{"formula": "monoclinic Ni₃Se₄", "xc": "PET-OMat-S (machine-learned potential)", "volume [Å³/atom]": 16.8, "observed": "volume 16.79 Å³/atom (diffraction)"}
{"formula": "Ag₃In₃Ni₄", "sg": "P2/m", "case": "(100) in-plane biaxial strain of +2.25%", "xc": "DFT (PBE)", "volume [Å³/atom]": 17.9}
{"formula": "BiO₈Sc₂Ta", "sg": "I4̄", "xc": "r2SCAN+rVV10", "volume [Å³/atom]": 11.2}
{"formula": "wurtzite CSi", "xc": "DFT (LDA)", "volume [Å³/atom]": 10.1, "observed": "volume 10.34 Å³/atom (diffraction)"}
{"formula": "Bi₄Cd₂GaTa", "sg": "Pmm2", "xc": "PET-OMat-S (machine-learned potential)", "volume [Å³/atom]": 36.8}
{"formula": "KLaTe₂", "sg": "R3̄m", "case": "uniaxial strain ∥ [11̄00]: -2%", "xc": "DFT (PBEsol)", "volume [Å³/atom]": 37.2, "observed": "unstrained KLaTe2 (R-3m): volume 38.36 Å³/atom (diffraction)"}
{"formula": "M'-O₄TaY", "sg": "P2/c", "xc": "DFT (r2SCAN)", "volume [Å³/atom]": 12.3, "observed": "volume 12.22 Å³/atom (diffraction)"}
{"formula": "KLaO₆Ti₂", "sg": "Pmm2", "xc": "DFT (PBEsol)", "volume [Å³/atom]": 11.8}
{"formula": "GeHf₂SiTe₂", "sg": "P4̄m2", "xc": "PET-OMat-S (machine-learned potential)", "remark": "doubtful: it relaxed to a cell whose proportions differ from the given one's by over 8%", "volume [Å³/atom]": 24.2}
{"formula": "Cr₂Tl", "sg": "I4/mmm", "case": "uniaxial strain ∥ [001]: +1%", "xc": "SevenNet-0 (machine-learned potential)", "volume [Å³/atom]": 16.3}
{"formula": "FeIrMnNi₅", "sg": "Pmm2", "xc": "DFT (PBEsol)", "volume [Å³/atom]": 11.2}
{"formula": "Ge₃N₈Si₃", "sg": "P6̄", "case": "uniaxial strain ∥ [0001]: -2%", "xc": "PET-OMat-S (machine-learned potential)", "volume [Å³/atom]": 11.5}
{"formula": "MnPtNi6", "sg": "P4/mmm", "case": "at 20 GPa", "xc": "MACE-MPA-0 (machine-learned potential)", "volume [Å³/atom]": 10.9}
{"formula": "Ga3PSb2", "sg": "I-4m2", "xc": "r2SCAN+D3(BJ)-ATM", "volume [Å³/atom]": 25.4}
{"formula": "Pt", "xc": "DFT (PBEsol)", "volume [Å³/atom]": 15.0, "observed": "volume 15.09 Å³/atom (diffraction)"}
{"formula": "GaBNP", "sg": "P-6m2", "case": "+1% biaxial strain in the (0001) plane", "xc": "PBE+D3(BJ)", "volume [Å³/atom]": 15.7}